Computed values

A (001) slab of cuprostibite (dicopper antimonide) (film 6.2 angstroms in thickness) was studied in PBE, where its calculated band-gap energy equals 0.00 eV. Experiment gives bulk Cu2Sb (P4/nmm) a band gap of 0 eV (a metal, no gap).
Within GW (G₀W₀@PBE), chalcopyrite MgSiP2 (space group I-42d) is found to have a calculated band-gap energy of 2.01 eV. As measured, it has a band gap of 2.34 eV (chalcopyrite, UV-vis-NIR transmittance).
ordered Mg3Sb1.5As0.5 (space group R-3m) was studied in SCAN, where its calculated band-gap energy equals 0.46 eV.
Within PBE0@PBE, a sheet of ordered In0.5Ga0.5S (space group R3m) (1L) is found to have a calculated band-gap energy of 3.56 eV.
In6AsP2Sb3(10-10) surface (space group P31m) (film 20.1 angstroms in thickness) was studied in B3LYP+D4 (remark: doubtful: the step to a band edge, which was taken from another method's bands, may not hold here), where its calculated band-gap energy equals 0.70 eV.
Within LDA, CuPt-ordered Ga2AsSb (space group R3m) is found to have a calculated band-gap energy of 0.00 eV. In experiments on GaAs0.5Sb0.5 (alloy, F-43m), the band gap is 0.81 eV.
Within HSE03, InAlO3 (space group R3c) is found to have a calculated band-gap energy of 3.59 eV.
hafnium dioxide(100) surface (space group P42/nmc) (film 7.1 angstroms in thickness) was studied in PBEsol, where its calculated band-gap energy equals 3.71 eV. In experiments on HfO2 (phase not stated), the band gap is 6.0 eV (gate oxide).
Within GLLB-SC, ordered SnS0.25Se0.5Te0.25 (space group Pm) is found to have a calculated band-gap energy of 0.93 eV.
Within HSE03, Ge5C3 (space group P-43m) is found to have a calculated band-gap energy of 0.00 eV.
ordered Ge0.25Si0.75(010) surface (space group Imm2) (H-passivated thin film, t = 6.4 Å) was studied in HSE06@PBE, where its calculated band-gap energy equals 1.72 eV.
Within PBEsol, the (11-20) surface of V2CAs (space group P63/mmc) (7.7 Å film) is found to have a calculated band-gap energy of 0.00 eV. When bulk V2CAs (MAX phase, P63/mmc) is measured, the band gap is 0 eV (a metal, no gap).